GaGeTe in R-3m, sheet, 1 layer
functional: DFT-LDA
electron affinity: 4.16 eV

γ-InSe in R3m, sheet, 2 layers
functional: PBE0@PBE
electron affinity: 4.08 eV
experiment: InSe (layered, R3m): electron affinity 4.45 eV (few layers)

tetragonal lanthanum orthovanadate(1 0 0) surface in I41/amd, 3.8 Å film
functional: DFT (PBEsol)
electron affinity: 3.45 eV

orthorhombic YScInN3(0 1 0) surface in Imm2, 9.5 Å film
functional: r2SCAN meta-GGA
electron affinity: 2.29 eV

Ga4TeSeS2 in Cm, sheet, 1 layer
functional: HSE06@PBE
remark: doubtful
electron affinity: 3.78 eV

orthorhombic SnGeO4(0 1 0) surface in Pmn21, 9.3 Å film
functional: DFT-LDA
electron affinity: 7.00 eV

rhombohedral YLuSe2F2(11-20) surface in R-3m, 6.1 Å film
functional: DFT (PBE)
electron affinity: 2.92 eV

WZ aluminium arsenide(11-20) surface, 10.0 Å film
functional: rSCAN
electron affinity: 3.79 eV
experiment: AlAs (F-43m): electron affinity 3.5 eV (approximate value)

SrS, (110) film, about 8 Å thick, with Sn for the outermost Sr
functional: HSE06@PBE
electron affinity: 3.89 eV

cristobalite-type germanium oxide(0 0 1) surface in P41212, 14.4 Å film
functional: SCAN
electron affinity: 5.67 eV

TiSiC2 in P3m1, (11-20) surface, 6.5 Å film
functional: DFT (PBEsol)
electron affinity: 3.48 eV

HfZr2S6, nanosheet
functional: DFT (PBE)
electron affinity: 5.23 eV